{"compound": "hcp cobalt metal", "space_group": "P6_3/mmc, hexagonal", "system": "+4.5% [1-100]/[0001] shear strain", "experimental value": "unstrained Co (P63/mmc): saturation moment per atom 1.751 μB", "method": "PBEsol+SOC", "net moment [μB/atom]": 1.57}
{"compound": "BaMnO2", "space_group": "Cmcm", "method": "PBEsol", "net moment [μB/atom]": 0.90}
{"compound": "NiCu2Pt", "space_group": "P4/mmm, tetragonal", "system": "in the NiCu2In lattice", "method": "r²SCAN", "net moment [μB/atom]": 0.17}
{"compound": "VTe4", "space_group": "C2/c, monoclinic", "method": "rVV10", "net moment [μB/atom]": 0.06}
{"compound": "L12 Fe3Pt", "system": "-2.4% (110) biaxial strain", "experimental value": "unstrained Fe0.75Pt0.25 (Pm-3m): saturation moment per atom 2.15 μB", "method": "TM", "net moment [μB/atom]": 2.16}
{"compound": "YMnF6", "space_group": "Fm-3m", "method": "r2SCAN+SOC", "net moment [μB/atom]": 0.50}
{"compound": "BaMnFeP2", "space_group": "I-4m2, tetragonal", "method": "HSE06", "remark": "doubtful: the cells may be in different spin or electronic states, so their differences needn't come from the stated change", "net moment [μB/atom]": 1.40}
{"compound": "Fe6ZnGe", "space_group": "P4/mmm, tetragonal", "system": "(001) biaxial strain, ε_∥ = +1.6%, ε_⊥ = 0", "method": "r²SCAN", "net moment [μB/atom]": 1.87}
{"compound": "NaTbO2", "space_group": "I4_1/amd, tetragonal", "method": "LDA (VWN)", "net moment [μB/atom]": 1.50}
{"compound": "KRhF6", "space_group": "R-3, rhombohedral", "method": "mBEEF", "net moment [μB/atom]": 0.25}
{"compound": "GdSc4", "space_group": "I4/mmm", "method": "PBEsol+SOC", "net moment [μB/atom]": 0.00}
{"compound": "Sr2RuAlO6", "space_group": "Fm-3m, cubic", "system": "+0.5% (001) biaxial strain", "method": "LDA", "remark": "not the ground state", "net moment [μB/atom]": 0.16}